compound; space group; system; functional; volume [Å³/atom]; experiment
orthorhombic Sn3Ag2Au2; Amm2, No. 38; -; PET-OMat-S (machine-learned potential); 22.9; -
trigonal copper(I) selenide (Cu2Se); P-3m1, No. 164; -; r²SCAN+rVV10; 15.5; Cu2Se (F-43m): volume 16.60 Å³/atom (diffraction)
orthorhombic Zr2Te; Cmcm, No. 63; +3% (010) biaxial strain; HSE06; 22.9; -
hexagonal NiSr3; P6322, No. 182; -; HSE06; 41.6; -
orthorhombic NaHCl2; Pnnm, No. 58; uniaxial [010] strain of +3%; vdW-DF-cx; 21.1; -
hexagonal NiInCo4; P-6m2, No. 187; -; r²SCAN+rVV10; 12.5; -
orthorhombic ZnPdLa; Pnma, No. 62; uniaxial [001] strain of -1%; r2SCAN; 21.5; -
trigonal ytterbium oxysulfide (Yb2O2S); P-3m1, No. 164; under 12 GPa; HSE06; 14.2; -